Calculated properties

| Compound | Space group | System | experiment | Theory | Remark | Result |
|---|---|---|---|---|---|---|
| gold | Fm-3m, #225 | - | - | LDA+SOC | - | density of electronic states g(E) within roughly 0.2 eV on either side of the Fermi level 0.311 states/eV per atom; mean carrier speed at the Fermi energy 12.54 10⁵ m/s |
| Mg4TeSeS2 | Cm, #8 | - | - | revPBE | - | theoretical Eg^dir 2.109 eV |
| elpasolite K2NaCrF6 | - | - | - | PW91 | doubtful: it includes the strain energy of another functional's geometry | formation enthalpy -3.0 eV atom⁻¹ |
| Au2PdIn | P4/mmm, #123 | - | - | DFT-PBEsol | - | cell parameter a 4.073 angstrom; lattice constant c 4.106 angstrom; crystallographic density Dx 15.00 g cm⁻³; average nearest-neighbor distance 2.880 angstrom; shortest In–X distance (X in the first shell) 2.880 angstrom; longest In bond length in the first coordination shell 2.892 angstrom |
| RuIr2TaO8 | Cmm2 | - | - | CHGNet 0.3.0 (machine-learned potential) | without LO-TO splitting | highest optical phonon frequency at Γ 673 1/cm |
| Bi2InSbS6 | - | sheet | - | DFT-PBE | - | conduction-band effective mass 0.26 m_e |
| Al3PSb2 | I-4m2, #119 | - | - | DFT-PBEsol | - | theoretical band gap 0.8 eV |
| Sn5ZnO6 | Pmm2, #25 | - | - | PBE+D3(BJ) | - | volume 17 Å³ per atom |
| Re2Se4Cl5 | P1, #1 | - | - | r2SCAN+rVV10 | doubtful | mh* (harmonic average over directions) 3.122 m_e |
| Fe2Co3Pt7Mn2 | P4mm, #99 | - | - | SevenNet-0 (machine-learned potential) | - | bulk modulus 85 GPa |
| strontium titanate | P4mm, #99 | - | SrTiO3 (Pm-3m): volume 11.85 Å³/atom (diffraction) | RPBE+U | - | volume 13 Å³ per atom |
| NbWS3Te | P3m1, #156 | lattice parameters set to NbVS3Te values | - | DFT (LDA) | - | density of electronic states g(E) within roughly 0.2 eV on either side of the Fermi level 0.446 states/eV per atom |
| Sn2NF | Pmn21 | - | - | rev-vdW-DF2 | - | crystallographic density Dx 5.952 g cm⁻³; average nearest-neighbor distance 2.250 angstrom; cell parameter a 3.479 angstrom; unit-cell parameter b 9.280 angstrom; lattice constant c 4.674 angstrom; average of the 4 shortest interatomic distances from the N site 2.230 angstrom |
| Ag5Pb2O6 | P-31m | -1.5% biaxial strain in the (11-20) plane | - | WC | - | density of electronic states g(E) within roughly 0.4 eV on either side of the Fermi level 0.118 states/eV per atom |
| Pt2SiGe | Pmc2_1, #26 | - | - | WC | - | density of electronic states g(E) within roughly 0.2 eV on either side of the Fermi level 0.246 states/eV per atom |
| YSc2GaN4 | I-4m2, #119 | lattice parameters set to YSc2InN4 values | - | DFT-PBE | - | theoretical band gap 0.3 eV |
| cesium magnesium bromide | P6_3/mmc, #194 | - | - | HSE06@PBE | - | theoretical band gap 5.2 eV |
| HfSnO4 | R-3m, #166 | - | - | DFT-PBEsol | - | volume 11 Å³ per atom |
| K2CuFeF6 | P4/mmm, #123 | - | - | DFT-PBE | - | cell parameter a 4.072 angstrom; lattice constant c 8.814 angstrom; crystallographic density Dx 3.540 g cm⁻³; average nearest-neighbor distance 2.179 angstrom |
| Ga4AsP3 | P-43m | - | - | DFT-PBE | - | formation enthalpy -0.4 eV atom⁻¹ |
| ErHf2Zr | Pmm2 | - | - | DFT-PBEsol | - | net magnetization 0.7 Bohr magnetons per atom |
| Re2CuAl | Pmmm, #47 | - | - | DFT-PBEsol | - | crystallographic density Dx 13.88 g cm⁻³; average nearest-neighbor distance 2.508 angstrom; cell parameter a 2.686 angstrom; unit-cell parameter b 4.048 angstrom; lattice constant c 5.095 angstrom; average of the 12 shortest interatomic distances from the Re site 2.701 angstrom |
| TaV4Mo | F-43m, #216 | - | - | DFT-PBEsol | doubtful | density of electronic states g(E) within roughly 0.2 eV on either side of the Fermi level 0.462 states/eV per atom |
| BiSb3S6 | - | nanosheet | - | DFT-HSE06 | - | theoretical band gap 1.3 eV |
| W2In2PC | Amm2 | on the lattice of W2In2BC | - | DFT-PBE | doubtful: the k-mesh, or the interpolation on it, may be too coarse | density of electronic states g(E) within roughly 0.2 eV on either side of the Fermi level 0.457 states/eV per atom |
| VTaSe4 | P-6m2, #187 | - | - | PBE+rVV10L | - | density of electronic states g(E) within roughly 0.2 eV on either side of the Fermi level 0.640 states/eV per atom; spin polarization near the Fermi level -23.58 %; largest on-site spin moment 0.853 μ_B |
| W3MoS8 | Imm2 | -3% uniaxial strain along [100] | - | PET-MAD-S 1.6+D3(BJ) (machine-learned potential) | - | strain energy 12.85 meV atom⁻¹; uniaxial stress (+ tensile, − compressive) -7.666 GPa |
| TaNb3Bi4 | Pmm2, #25 | ε_[001] = +1%, uniaxial | - | DFT-PBE | - | volume 23 Å³ per atom |
| NaGe2 | P-3m1, #164 | - | - | DFT-PBEsol | without LO-TO splitting | highest optical phonon frequency at Γ 245 1/cm |
| La4N3F3 | P2/m, #10 | -4.5% biaxial strain in (001), no Poisson relaxation | - | DFT-PBE | - | theoretical Eg^dir 1.209 eV |
| Si7Ge4Sn3 | Cm | - | - | GFN1-xTB (tight binding) | - | lowest optical phonon frequency at Γ (imaginary shown as negative) 37.00 1/cm |
| W2AlN | P63/mmc | -1% biaxial strain in the (11-20) plane | - | PET-OMat-S (machine-learned potential) | - | strain energy 3.234 meV atom⁻¹; average in-plane stress (tensile positive) -4.090 GPa |